Calculated properties

DFT (PBEsol) run on wurtzite MgS [P63mc] finished: ρ = 2.075 g cm⁻³, mean nearest-neighbor separation = 2.445 angstrom, cell parameter a = 4.028 angstrom, cell length c = 6.420 angstrom, Mg-site bond length averaged over the 4 nearest neighbours = 2.447 angstrom; vs measured: MgS (cubic, Fm-3m): density 2.68 g/cm³ (theoretical density)
SevenNet-0+D3(BJ) (machine-learned potential) run on trigonal LiO2P [P3m1] finished: average volume per atom = 11.8 A^3/atom
DFT (PBEsol) run on cubic Mo [Im-3m] finished: K_0 = 278 GPa; vs measured: bulk modulus 261.2 GPa
DFT (PBE) run on Y2V17B3 [R-3m] finished: cell parameter a = 9.083 angstrom, cell length c = 13.50 angstrom
AM05 run on cubic Ti [Fm-3m] finished: K_0 = 114 GPa; vs measured: Ti (P63/mmc): bulk modulus 107.7 GPa (293 K)
DFT (r2SCAN) run on monoclinic C3Ge5Si8 [Pm] finished: cell parameter a = 5.973 angstrom, unit cell dimension b = 3.672 angstrom, cell length c = 12.59 angstrom, ρ = 3.753 g cm⁻³, mean nearest-neighbor separation = 2.115 angstrom, lattice angle β of the conventional cell = 90.21 °
LAK run on orthorhombic BW finished: calculated E_g = 0.00 eV; vs measured: band gap 0 eV (β, orthorhombic Bf CrB-type, metallic, no gap)
DFT (PBEsol) run on CuMnP [P-62m] finished: density of states within about 0.2 eV of the Fermi energy = 0.658 states/eV per atom, DOS spin polarization near E_F = -40.68 %, largest single-site spin moment (m_max) = 1.604 μ_B
DFT-LDA run on tetragonal ClMn2P [P4mm] (remark: doubtful) finished: density of states within about 0.4 eV of the Fermi energy = 0.863 states/eV per atom
DFT (PBEsol) run on monoclinic Bi4CrMo [C2] finished: average volume per atom = 25.3 A^3/atom
DFT (r2SCAN) run on cubic CN3V4 [Pm-3m], -3.6% uniaxial strain along [001] (remark: doubtful) finished: ΔE vs. the undeformed cell = 27.07 meV/atom
DFT (PBEsol) run on rhombohedral NiO [R-3m], +1% uniaxial strain along [11-20] finished: average volume per atom = 8.8 A^3/atom; vs measured: unstrained NiO (Fm-3m): volume 9.11 Å³/atom (diffraction)
DFT (PBE) run on orthorhombic AuCuHgI4 [P222], on the lattice of AgCuHgI4 finished: m_e* = 0.15 m₀
HSE06@PBE run on orthorhombic GeHfO4 [Pmmn] finished: calculated direct band gap = 3.192 eV
PW91 run on trigonal CNTiW [P3], at 2.5 GPa finished: density of states within about 0.4 eV of the Fermi energy = 0.353 states/eV per atom
SevenNet-l3i5 (machine-learned potential) run on L12 PbPt3 [Pm-3m] finished: longitudinal wave speed c_L in a polycrystal = 3.449 km s⁻¹, transverse acoustic velocity v_T in polycrystalline form = 1.438 km s⁻¹, Θ_D (elastic) = 186.0 K
GLLB-SC run on orthorhombic HfLi2PbSe4 [Pmm2], at 1 GPa (remark: doubtful) finished: orientationally averaged effective hole mass (harmonic average) = 0.696 m₀
DFT-LDA run on tetragonal As2BIn [P-4m2], +3% biaxial strain in the (001) plane finished: average volume per atom = 20.3 A^3/atom
DFT (PBEsol) run on Pt3Ni3Sn2 [P-4m2], -2.4% uniaxial strain along [110] finished: strain averaged over the two transverse directions = 0.755 %
PBE+D3(BJ) run on monoclinic ordered Zr0.5Ti0.5SnS4 [P2/m] finished: density of states within about 0.4 eV of the Fermi energy = 0.160 states/eV per atom
PBE0@PBE run on anatase-type O2Zr, -1.5% uniaxial strain along [001] finished: calculated direct band gap = 6.792 eV; vs measured: unstrained O2Zr (monoclinic, P21/c): smallest direct gap 5.3 eV (electron energy loss spectroscopy)
MACE-MPA-0 (machine-learned potential) run on trigonal CrSb2W [P-3m1] (remark: doubtful: it relaxed to a cell whose proportions differ from the given one's by over 8%) finished: lowest optical-branch frequency at the BZ center (negative for an imaginary mode) = 135.9 cm^-1
rev-vdW-DF2 run on hexagonal BiClPbZn [P-6m2] finished: enthalpy of formation = -0.36 eV/atom
optB88-vdW run on tetragonal BiIn [P4/nmm], +1.5% biaxial strain in the (001) plane finished: density of states within about 0.2 eV of the Fermi energy = 0.317 states/eV per atom
PBE+D3(BJ) run on gamma-InSe [R3m], -2% uniaxial strain along [11-20] finished: cell length c = 25.05 angstrom, ρ = 5.540 g cm⁻³, mean nearest-neighbor separation = 2.653 angstrom, shortest In–neighbor distance in the first coordination shell = 2.652 angstrom, distance from indium to the furthest atom in its first coordination sphere = 2.792 angstrom, strain averaged over the two transverse directions = 0.540 %; vs measured: unstrained InSe (rhombohedral, R3m): density 5.59 g/cm³; unstrained InSe (γ-3R, R3m): a = 4, c = 24.946 Å (single crystal)
rev-vdW-DF2 run on orthorhombic AlCuSe2 [Amm2], +2% biaxial strain in the (001) plane, other dimensions held finished: mean nearest-neighbor separation = 2.516 angstrom, shortest Al–neighbor distance in the first coordination shell = 2.417 angstrom, distance from aluminum to the furthest atom in its first coordination sphere = 2.652 angstrom
SCAN run on hexagonal GeO3Ti2 [P-6m2] finished: calculated E_g = 0.00 eV
GW (G0W0 from PBE) run on tetragonal ordered Sn0.5Ge0.5O [P4mm] finished: calculated direct band gap = 2.614 eV
DFT (PBEsol) run on rhombohedral Ni3O6Se [R3], on the lattice of Ni3TeO6 finished: net magnetic moment μ = 0.20 μB per atom
LDA+U run on orthorhombic AuCuNa2O4 [Amm2] finished: average volume per atom = 13.2 A^3/atom
DFT (r2SCAN) run on rock-salt BaS [Fm-3m], -1% uniaxial strain along [001] finished: calculated E_g = 2.48 eV; vs measured: unstrained BaS (Fm-3m): band gap 4.0 eV
PET-OMat-S (machine-learned potential) run on monoclinic Co4Si4VZr [C2/m] finished: enthalpy of formation = -0.58 eV/atom